Task: estimate the r²SCAN result for HfSiC2 in Pmc21 (-1.2% biaxial strain in the (001) plane).
Answer: volume 12.5 Å^3/atom

Task: estimate the SevenNet-l3i5 (machine-learned potential) result for SrMn2Sb2 in P-3m1 (remark: not the ground state).
Answer: volume 28.5 Å^3/atom

Task: estimate the SevenNet-l3i5 (machine-learned potential) result for TmBi<sub>2</sub>O<sub>4</sub>I in #123.
Answer: volume 18.7 Å^3/atom
Experimentally, it has a volume of 18.01 Å³/atom (diffraction).

Task: estimate the PET-OMat-S (machine-learned potential) result for Y<sub>6</sub>Co<sub>4</sub>NiPd in #139 (ε_[100] = +2.4%, uniaxial).
Answer: volume 19.6 Å^3/atom